Crystal & Space group & System & measured & Functional & Static refractive index in the independent-particle approximation & Zero-frequency birefringence at the independent-particle level \\
\hline
Al₂SiTe & I-42d & gap: HSE06, wavelength: 589, thickness: 500 & - & r2SCAN with independent particles and HSE06's gap, at long wavelengths & 3.06 & 0.020 \\
Co2Mn3O8 & Pmn21 & gap: HSE06, wavelength: 589, thickness: 500 & - & r2SCAN+U with independent particles and HSE06's gap, at long wavelengths & 2.52 & 0.184 \\
CdGeP₂ chalcopyrite & - & gap: own, wavelength: 589, thickness: 500 & refractive index 3.15 (chalcopyrite, at 10600 nm), size of the birefringence 0.0551 (at 850 nm, optically positive, prism) & r2SCAN with independent particles and HSEsol's gap, at long wavelengths & 3.18 & 0.011 \\
double perovskite Sr₂DyTaO₆ & - & gap: HSE06, wavelength: 470, thickness: 500 & - & r2SCAN with independent particles and HSE06's gap, at long wavelengths & 1.958 & 0.010 \\
InAl₂N₃ & Cmc2₁ & gap: HSE06, wavelength: 589, thickness: 500 & - & r2SCAN with independent particles and HSE06's gap, at long wavelengths & 2.17 & 0.026 \\
calcite-type FeBO₃ & - & gap: own, wavelength: 1150, thickness: 200 & refractive index 2.1 (calcite type, single crystal, at 525 nm) & r2SCAN+U with independent particles and r2SCAN+U's gap, at long wavelengths & 2.16 & 0.076 \\
Lu₂MoO₆ & C2/c & gap: HSE06, wavelength: 589, thickness: 500 & - & r2SCAN with independent particles and HSE06's gap, at long wavelengths & 2.17 & 0.111 \\
Na₂Ti₃O₇ & P2₁/m & gap: own, wavelength: 546, thickness: 500 & - & r2SCAN with independent particles and r2SCANh's gap, at long wavelengths & 2.04 & 0.075 \\
Ba3Hf2O7 & I4/mmm & gap: HSE06, wavelength: 589, thickness: 500 & - & r2SCAN with independent particles and HSE06's gap, at long wavelengths & 1.981 & 0.023 \\
SrSc₂Te₄ & Pnma & gap: own, wavelength: 589, thickness: 500 & - & r2SCAN with independent particles and r2SCANh's gap, at long wavelengths & 2.97 & 0.098 \\
Ba₂SrTeO₆ & R-3 & gap: HSE06, wavelength: 180, thickness: 500 & - & r2SCAN with independent particles and HSE06's gap, at long wavelengths & 1.87 & 0.012 \\
AlGeO₃ & P-31m & gap: HSE06, wavelength: 171, thickness: 500 & - & r2SCAN with independent particles and HSE06's gap, at long wavelengths & 1.78 & 0.042 \\
MgCd₂Te₃ & Cc & gap: G0W0, wavelength: 248, thickness: 500 & - & r2SCAN with independent particles and G0W0's gap, at long wavelengths & 2.45 & 0.006 \\
Zn₂Sn₂As₃P & C2 & gap: HSE06, wavelength: 589, thickness: 500 & - & r2SCAN+rVV10 with independent particles and HSE06's gap, at long wavelengths & 3.42 & 0.062 \\
Ba₃Sn₂O₇ & I4/mmm & gap: own, wavelength: 589, thickness: 500 & - & r2SCAN with independent particles and r2SCANh's gap, at long wavelengths & 1.97 & 0.022 \\
Cu₂HgSiTeS₃ & Cm & gap: own, wavelength: 589, thickness: 500 & - & r2SCAN with independent particles and r2SCANh's gap, at long wavelengths & 2.903 & 0.205 \\
AlTa₂O₆ & P4₂/mnm & gap: HSE06, wavelength: 589, thickness: 500 & - & r2SCAN with independent particles and HSE06's gap, at long wavelengths & 2.406 & 0.594 \\
Hg₂GeO₄ & Pnma & gap: HSE06, wavelength: 589, thickness: 500 & - & r2SCAN with independent particles and HSE06's gap, at long wavelengths & 2.065 & 0.128 \\
ZnGaAsS & R3m & gap: own, wavelength: 589, thickness: 500 & - & r2SCAN with independent particles and r2SCANh's gap, at long wavelengths & 2.72 & 0.087 \\
Cd₂GeSiP₄ & I-4 & gap: HSE06, wavelength: 589, thickness: 500 & - & r2SCAN with independent particles and HSE06's gap, at long wavelengths & 3.11 & 0.011 \\
BaCa₂(AsO₄)₂ & R-3 & gap: HSE06, wavelength: 589, thickness: 500 & - & r2SCAN with independent particles and HSE06's gap, at long wavelengths & 1.78 & 0.004 \\
SiPN₃ & P2₁ & gap: HSE06, wavelength: 589, thickness: 500 & - & r2SCAN with independent particles and HSE06's gap, at long wavelengths & 1.94 & 0.096 \\
Sc₂S₃ & Fddd & gap: G0W0, wavelength: 589, thickness: 500 & - & r2SCAN with independent particles and G0W0's gap, at long wavelengths & 2.52 & 0.013 \\
chalcopyrite CuAlS₂ & - & gap: HSE06, wavelength: 589, thickness: 500 & refractive index 2.4 (chalcopyrite) & r2SCAN with independent particles and HSE06's gap, at long wavelengths & 2.361 & 0.020 \\
YBiCr₂O₈ & F222 & gap: HSE06, wavelength: 193, thickness: 500 & - & r2SCAN+U with independent particles and HSE06's gap, at long wavelengths & 2.47 & 0.543 \\
pyrochlore Mn₂In₂O₇ & - & gap: HSE06, wavelength: 589, thickness: 200 & - & r2SCAN+U with independent particles and HSE06's gap, at long wavelengths & 2.45 & 0.000 \\
In3VO6 & Ia-3 & gap: own, wavelength: 589, thickness: 50 & - & r2SCAN+U with independent particles and r2SCAN+U's gap, at long wavelengths & 2.13 & 0.000 \\
InSbS₄ & P2/m & gap: HSE06, wavelength: 589, thickness: 500 & - & r2SCAN with independent particles and HSE06's gap, at long wavelengths & 2.61 & 0.155 \\